DFT results

Sn in P6/mmm by DFT-PBEsol -> cell volume per atom 27 Å³ per atom [lab value: Sn (I41/amd): volume = 27.05 Å³/atom (diffraction)]
PbZnSeTe in P3m1 by DFT-PBE (remark: without LO-TO splitting) -> ω_max(Γ) 177 cm⁻¹